Computed values

crystal	space group	theory	calculated least direct gap [eV]	calculated band gap with spin-orbit coupling [eV]	lab value
Bi2MoO6	Cmce	HSE06	1.08	0.96	Bi2MoO6 (orthorhombic gamma phase (Aurivillius), Pca21): band gap = 2.73 eV (powder, UV-Vis diffuse reflectance)